Q: What does GGA-PBEsol give for marcasite FeS2 in Pnnm?
A: The longest distance from Fe to its first shell of neighbours is 2.212 Å.

Q: What does GGA-PBEsol give for trigonal SnSi3 in P3m1 (-0.8% equibiaxial strain in (0001))?
A: The shear modulus (Hill average) is 40.75 GPa, the Young's modulus (Hill average) is 104.1 GPa, the elastic constant C11 is 132.9 GPa, the elastic constant C12 is 58.90 GPa, the elastic constant C13 is 36.14 GPa and the elastic constant C33 is 171.9 GPa.

Q: What does rev-vdW-DF2 give for tetragonal CaCu2Si2 in I4/mmm?
A: The volume is 16 Å³/atom.
In the lab, CaCu2Si2 (I4/mmm) shows a volume of 16.32 Å³/atom (diffraction).

Q: What does GGA-PBEsol give for trigonal Nb4Si2CN in P-3m1?
A: The density of states within about 0.2 eV of the Fermi level is 0.404 states/eV per atom, the shear modulus (Hill average) is 104.2 GPa, the Young's modulus (Hill average) is 270.4 GPa, the elastic constant C11 is 305.6 GPa, the elastic constant C12 is 156.9 GPa and the elastic constant C13 is 190.8 GPa.

Task: estimate the GGA-PBE result for CdTe (cadmium telluride).
Answer: volume 36 Å³/atom
When it is measured, the volume is 34.01 Å³/atom (diffraction).

Task: estimate the PET-OMAD-S (machine-learned potential) result for tetragonal CuRh in P4/mmm.
Answer: bulk modulus 219 GPa

Q: What does revTPSS give for trigonal Y3AgIr2 in P-3m1 (remark: doubtful: it includes the strain energy of another functional's geometry)?
A: The energy of mixing from YIr and YAg in the Pm-3m structure is -42.35 meV/atom.

Task: estimate the r²SCAN result for trigonal NbW2 in P-3m1.
Answer: lowest optical phonon at the zone centre (negative if imaginary) 157.8 cm⁻¹

Q: What does GGA-PBE give for antifluorite potassium telluride?
A: The volume is 46 Å³/atom.
When it is measured, the volume is 46.50 Å³/atom (diffraction).

Task: estimate the GGA-PBEsol result for tetragonal CdZnS2 in P-4m2 (+1.2% equibiaxial strain in (001)).
Answer: bulk modulus 68 GPa

Task: estimate the PET-OMAD-S (machine-learned potential) result for Mg3Sb2 in P-3m1 (at 2 GPa) (remark: without LO-TO splitting).
Answer: top optical phonon 254 cm-1

Task: estimate the PET-OMat-S (machine-learned potential) result for hcp cadmium metal.
Answer: volume 23 Å³/atom
Experiment gives Cd (P63/mmc) a volume of 21.59 Å³/atom (diffraction).

Q: What does GGA-PBEsol give for tetragonal LaIrSi3 in I4mm?
A: The energy of formation is -0.9 eV/atom.

Q: What does GGA-PBEsol give for RuO2 in P42/mnm (-3% biaxial strain in the (001) plane)?
A: The resistivity times mean free path, ρλ (along c) is 12.02 10⁻¹⁶ Ω m², the energy relative to the unstrained cell is 26.11 meV/atom and the mean in-plane stress, positive in tension is -14.52 GPa.

Q: What does MS2 give for CsCl-type MgPd (+1% equibiaxial strain in (001))?
A: The volume is 15 Å³/atom.
Measurements on unstrained MgPd (Pm-3m) find a volume of 15.78 Å³/atom (diffraction).

Q: What does GGA-PBEsol give for trigonal CdPbSnSe3 in P3m1 (remark: without LO-TO splitting)?
A: The top optical phonon is 157 cm-1.